CsCu$_{2}$H$_{3}$O$_{10}$S$_{2}$ (C2/m) by PBEsol+D3(BJ) → theoretical bandgap energy 0.00 eV
Fe$_{2}$Pt (C2/m) by LDA → density of electronic states g(E) within roughly 0.2 eV on either side of the Fermi level 0.887 states/eV per atom, spin polarization ratio near the Fermi energy -41.57 %, largest atomic spin magnetic moment 2.787 μB
O$_{7}$Sr$_{2}$V$_{2}$ (C2/m) by HSE06 → theoretical bandgap energy 4.98 eV; vs experimental value: O7Sr2V2 (P-1): band gap = 2.97 eV (powder, UV-visible absorption edge)
Ge$_{2}$W (P6$_{2}$22) by MS1 → formation energy per atom 0.09 eV per atom
BaSr4Ca (Amm2) by PET-OMat-S (machine-learned potential) → formation energy per atom 0.02 eV per atom
C$_{6}$H$_{16}$Cu$_{2}$N$_{2}$O$_{12}$ (P-1), pressure: 0.5 GPa by r2SCAN+D3(BJ) → V/N 8.6 Å^3/atom; vs experimental value: C6H16Cu2N2O12 (P-1) at ambient pressure: volume = 9.22 Å³/atom (293 K, diffraction)
CuGe$_{2}$MnSr (F222), I-4m2 site ordering by HSE06 → theoretical bandgap energy 0.00 eV
MnN (I4/mmm), +2% (001) biaxial strain by r²SCAN → net magnetic moment μ 0.00 μB/atom
C$_{2}$Cr$_{3}$Mo$_{2}$ (C2/m), +2.4% [100] uniaxial strain, lateral dimensions fixed by MS-PBEl (remark: doubtful: the average over energy may be far from the value at the Fermi level itself, and can even change the other way) → density of electronic states g(E) within roughly 0.2 eV on either side of the Fermi level 0.650 states/eV per atom
hexagonal B$_{2}$Nb by optB88-vdW → V/N 9.4 Å^3/atom
C8H24Al2N2 (P21/c) by DD-RSH-CAM → theoretical lowest direct bandgap 9.156 eV
H$_{6}$NiRb$_{3}$ (Fm-3m) by PBEsol+SOC → density of electronic states g(E) within roughly 0.2 eV on either side of the Fermi level 0.319 states/eV per atom
AsGa (Cmcm) by LDA (remark: doubtful: it includes the strain energy of another functional's geometry) → formation energy per atom -0.04 eV per atom; vs experimental value: AsGa (F-43m): formation enthalpy = -17 kcal/mol (298 K)
Pt$_{3}$Rb$_{2}$S$_{4}$ (Fmmm), -3% (001) biaxial strain by PBEsol → a-axis length 6.190 Å, lattice parameter b 10.52 Å, cell parameter along the c axis 13.27 Å, mass density 6.799 g/cc, average nearest-neighbor distance 2.599 Å, minimum distance from Rb to its nearest neighbors 3.528 Å; vs experimental value: Pt3Rb2S4 (Fmmm): a = 6.39, b = 10.84, c = 13.3 Å (diffraction, on the paper's own axes)
CO$_{2}$ (P4$_{2}$/mnm), starting from the P41212 structure by r2SCAN+rVV10 → mass density 1.806 g/cc, average nearest-neighbor distance 1.161 Å, cell parameter along the c axis 4.602 Å, minimum pair distance r$_{min}$ around C sites 1.161 Å; vs experimental value: CO2 (solid, Pa-3): density = 1.594 g/cm³ (173 K)
KNbO$_{6}$Ti$_{2}$ (C2/m) by PBEsol → V/N 12.7 Å^3/atom
Co$_{5}$W (Cmmm) by BLYP → density of electronic states g(E) within roughly 0.2 eV on either side of the Fermi level 1.271 states/eV per atom, spin polarization ratio near the Fermi energy -24.96 %, largest atomic spin magnetic moment 0.941 μB
PtS2F2 (C2/m) by N12-SX → density of electronic states g(E) within roughly 0.2 eV on either side of the Fermi level 0.248 states/eV per atom
Ag5Al4 (P-1), +1.5% uniaxial strain along [001], other dimensions held by r²SCAN → theoretical bandgap energy 0.00 eV
Au$_{3}$Fe$_{2}$Ge (P6$_{3}$/mmc), in the unit cell of Fe$_{2}$Cu$_{3}$Ge by PBEsol → density of electronic states g(E) within roughly 0.4 eV on either side of the Fermi level 0.650 states/eV per atom, spin polarization ratio near the Fermi energy -53.46 %, largest atomic spin magnetic moment 2.440 μB
CaMn2Sb2 (P-3m1) by WC (remark: not the ground state; doubtful) → V/N 25.1 Å^3/atom
OPb$_{5}$Se$_{5}$ (C2/m) by MACE-MPA-0 (machine-learned potential) → formation energy per atom -0.48 eV per atom
Sc2Si4O11 (P-1) by r2SCAN+D3(BJ) (remark: doubtful) → m$_{h}$* (harmonic average over directions) 5.635 m_0
Cu2SiSe3 (Cm), Cm order with 56% unlike pairs by r²SCAN → theoretical bandgap energy 0.00 eV
Ir$_{2}$SnU$_{2}$ (P4/mbm) by LDA → theoretical bandgap energy 0.00 eV
BaCaHgP2 (Cmc21) by SG4 → formation energy per atom -0.89 eV per atom
AgGeRh$_{2}$ (Fm-3m) by vdW-DF3-opt2 → V/N 14.6 Å^3/atom
CaAu3Ni2 (P6/mmm), on the lattice of BaAu3Ni2 by vdW-DF-cx → density of electronic states g(E) within roughly 0.2 eV on either side of the Fermi level 0.742 states/eV per atom, largest atomic spin magnetic moment 0.000 μB
Nb$_{8}$Ru (I4/mmm), +1% axial strain in the [100] direction by r²SCAN → V/N 17.4 Å^3/atom
alpha-Bi$_{2}$O$_{3}$ (P2$_{1}$/c), -2% axial strain in the [100] direction by r²SCAN → m$_{h}$* (harmonic average over directions) 1.185 m_0, strain energy 1.370 meV per atom, uniaxial stress (+ tensile, − compressive) -1.293 GPa
BiGe$_{2}$S$_{6}$Sb (Cm) by PBEsol → conduction-band effective mass 0.27 m_0
C$_{16}$H$_{10}$HgN$_{4}$O$_{2}$ (P-1) by r2SCAN+D3(BJ) → compression modulus 16 GPa